First-principles data

| Compound | Space group | Case | Functional | Remark | Result | experiment |
|---|---|---|---|---|---|---|
| Ge3Ni2Pd4 | Amm2, No. 38 | - | LDA | doubtful: the k-mesh, or the interpolation on it, may be too coarse | mean density of states in a window of roughly ±0.4 eV centred on EF 0.291 states/eV per atom | - |
| Al3Ni2 (10-11) surface | R-3m, No. 166 | film thickness 9.5 Å | PBEsol | - | E_vac − EF 4.36 eV | - |
| C2N4Nb3Ta3 | C2, No. 5 | - | PET-OMat-S (machine-learned potential) | - | bulk modulus B0 283 GPa | - |
| BiSbTe3 | P2/m, No. 10 | two-dimensional (2D) nanosheet, 2-layer-thick film | LDA | - | valence band maximum below the vacuum level 4.87 eV | - |
| Co2GeSi | P21 | Sb substituting for Si (next to 7 Co, 5 Ge and 1 Si), 25% Sb | r2SCAN+rVV10 | - | theoretical occupied-unoccupied gap 0.000 eV | - |
| 1T-CNb2S2 | P-3m1, No. 164 | - | LDA | - | formation energy -1.08 eV/atom | - |
| Mo2C | Pbcn | - | LDA | - | cell parameter a 4.690 Å; b-axis lattice constant 5.966 Å; c lattice constant 5.149 Å | a = 4.731 Å (powder XRD, on the paper's own axes) |
| Cl8MgMnZn2 | - | two-dimensional (2D) nanosheet | PBEsol | - | valence band maximum below the vacuum level 6.42 eV | - |